{"formula": "α-cristobalite SiO2", "sg": "P41212", "xc": "SevenNet-l3i5 (machine-learned potential)", "ΔE relative to I-42d [meV atom⁻¹]": 2.80}
{"formula": "Ta2NbWO8", "sg": "C2/m", "xc": "PET-OMat-S (machine-learned potential)", "K_0 [GPa]": 198}
{"formula": "ZnCdCs6Br10", "sg": "I-42m, no. 121", "xc": "HSE06@PBE", "calculated minimum direct band gap [eV]": 4.431}
{"formula": "antifluorite Li2Te", "sg": "Fm-3m, no. 225", "case": "at 4 GPa", "xc": "r²SCAN", "remark": "without LO-TO splitting", "top zone-centre optical mode [cm^-1]": 348}
{"formula": "La3LuO6", "sg": "Pm", "case": "+5.4% shear strain between [001] and [010]", "xc": "PBE", "mean nearest-neighbour (NN) spacing [Å]": 2.295, "smallest first-neighbour distance of lutetium [Å]": 2.156, "maximum first-shell Lu–neighbour separation r_max [Å]": 2.426}
{"formula": "wurtzite AlN", "sg": "P63mc, no. 186", "case": "(0001)-plane biaxial strain: +1.5%", "xc": "LDA", "strain energy per atom [meV atom⁻¹]": 6.451, "half-trace of the in-plane stress tensor (compression negative) [GPa]": 6.620}
{"formula": "wurtzite SiC", "case": "(10-10)-plane biaxial strain: +1.5%", "xc": "GFN1-xTB (tight binding)", "strain energy per atom [meV atom⁻¹]": 7.125, "half-trace of the in-plane stress tensor (compression negative) [GPa]": 6.620}
{"formula": "Sc6GaN7", "sg": "R-3m", "xc": "PBE", "remark": "doubtful: the gap is so narrow that the bands may be inverted", "average electron effective mass [m₀]": 0.28}
{"formula": "Heusler TiNi2Ga", "sg": "Fm-3m", "observed": "volume 12.71 Å³/atom (diffraction)", "xc": "vdW-DF-C09", "atomic volume [A^3/atom]": 12.4}
{"formula": "cubic GaAs", "case": "-4.5% [111] uniaxial strain", "observed": "unstrained GaAs (cubic, F-43m): band gap 1.42 eV (direct)", "xc": "HSE06@PBE", "remark": "doubtful: the step to a band edge, which was taken from another method's bands, may not hold here", "calculated electronic band gap [eV]": 0.42}
{"formula": "WMoS3Se", "sg": "Pm", "xc": "LDA", "calculated minimum direct band gap [eV]": 1.230}
{"formula": "MnP-type FeAs", "sg": "Pnma", "case": "at 20 GPa", "xc": "PBE", "magnetic moment per atom [Bohr magnetons per atom]": 0.00}
{"formula": "PbTiCa2O6", "sg": "Amm2, no. 38", "xc": "r²SCAN", "calculated minimum direct band gap [eV]": 2.111}
{"formula": "HgCu2Br4", "sg": "I-42m, no. 121", "xc": "PET-OMAD-S (machine-learned potential)", "elastic stiffness c44 [GPa]": 7.48, "ν_H": 0.339, "aggregate compressional wave velocity V_P [km/s]": 2.097, "transverse sound velocity v_t of the polycrystalline aggregate [km/s]": 1.036, "Debye temperature (elastic) [K]": 116.0}
{"formula": "KH", "sg": "Fm-3m", "xc": "GW (G0W0 from PBE)", "calculated electronic band gap [eV]": 6.12}
{"formula": "rock-salt ZrN", "sg": "Fm-3m", "observed": "shear modulus 157 GPa (cubic rocksalt), Young's modulus 510 GPa (fcc), C11 471 GPa (rock salt), C12 88 GPa (rock salt)", "xc": "PBEsol", "density of states at the Fermi level [states/eV per atom]": 0.336, "average electron speed at the Fermi level [10⁵ m/s]": 10.20, "polycrystalline shear modulus in the Voigt-Reuss-Hill approximation [GPa]": 163.6, "Hill Young's modulus E_H [GPa]": 408.3, "elastic stiffness c11 [GPa]": 588.4, "elastic stiffness c12 [GPa]": 110.8}
{"formula": "Fe3Nb", "sg": "Fm-3m, no. 225", "case": "cell parameters taken from NbW3", "xc": "PBE", "magnetic moment per atom [Bohr magnetons per atom]": 1.55}
{"formula": "Ca2H2ClBr", "sg": "P4mm, no. 99", "xc": "PBE", "remark": "doubtful", "direction-averaged hole mass m_h (harmonic mean) [m₀]": 2.060}
{"formula": "SnSiGe2", "sg": "R3m, no. 160", "xc": "PBEsol", "atomic volume [A^3/atom]": 24.8}
{"formula": "BN", "sg": "P-6m2", "case": "+4.5% biaxial strain in the (0001) plane", "observed": "BN (hexagonal (h-BN), P63/mmc): smallest direct gap 6.4 eV (film, 300 K, photocurrent spectroscopy)", "xc": "HSE06@PBE", "calculated minimum direct band gap [eV]": 5.484}
{"formula": "AlGaSc2O6", "sg": "R3, no. 146", "case": "strained +1.5% in shear between [0001] and [1-100]", "xc": "PBE", "remark": "doubtful", "average electron effective mass [m₀]": 2.33}
{"formula": "In2CuAg", "sg": "Pmm2, no. 25", "case": "at 8 GPa", "xc": "r²SCAN", "atomic volume [A^3/atom]": 17.6}
{"formula": "hexagonal CsMgCl3", "sg": "P63/mmc", "case": "+0.5% biaxial strain in the (0001) plane", "observed": "unstrained CsMgCl3 (P63/mmc): a = 7.26, c = 6.18 Å (single crystal, single-crystal X-ray diffraction); unstrained CsMgCl3 (hexagonal, CsNiCl3 type, P63/mmc): density 3.09 g/cm³ (single crystal, X-ray density)", "xc": "PBE", "lattice parameter a [Å]": 7.484, "cell parameter along the c axis [Å]": 6.254, "D_calc [g cm⁻³]": 2.885, "mean nearest-neighbour (NN) spacing [Å]": 2.765, "smallest first-neighbour distance of magnesium [Å]": 2.519, "maximum first-shell Mg–neighbour separation r_max [Å]": 2.519}
{"formula": "VTaC2", "sg": "P4/mmm, no. 123", "xc": "SCAN", "calculated electronic band gap [eV]": 0.00}
{"formula": "Ta2PdS4Se2", "case": "2D form, +2% in-plane biaxial strain", "xc": "PBEsol", "electronic density of states near the Fermi level (within about 0.2 eV) [states/eV per atom]": 0.137}
{"formula": "rock-salt LiCl", "sg": "Fm-3m", "case": "-2% biaxial strain in the (110) plane", "observed": "unstrained LiCl (Fm-3m): volume 17.00 Å³/atom (diffraction)", "xc": "r²SCAN", "atomic volume [A^3/atom]": 16.2}
{"formula": "InGaS3", "sg": "R3c", "observed": "InGaS3 (P61): band gap 2.73 eV (imaging spectroscopic ellipsometry)", "xc": "LAK", "calculated electronic band gap [eV]": 1.10}
{"formula": "Sc", "sg": "Fm-3m", "observed": "Sc (P63/mmc): transverse speed of sound 3.07 km/s; Sc (hex, P63/mmc): Debye temperature 359 K (low-temperature value)", "xc": "PBEsol", "transverse sound velocity v_t of the polycrystalline aggregate [km/s]": 2.808, "Debye temperature (elastic) [K]": 325.7}
{"formula": "ScBN2", "sg": "P3m1, no. 156", "xc": "PBEsol", "lowest optical-branch frequency at the BZ center (negative for an imaginary mode) [cm^-1]": 162.5}
{"formula": "InAlN2", "sg": "C2/m, no. 12", "xc": "AM05", "atomic volume [A^3/atom]": 10.7}
{"formula": "TaLuO4", "sg": "Cmmm, no. 65", "xc": "PBE", "calculated electronic band gap [eV]": 2.76}
{"formula": "SnMnCaO4", "sg": "Imma, no. 74", "case": "+1% [100] uniaxial strain", "xc": "LDA", "magnetic moment per atom [Bohr magnetons per atom]": 0.69}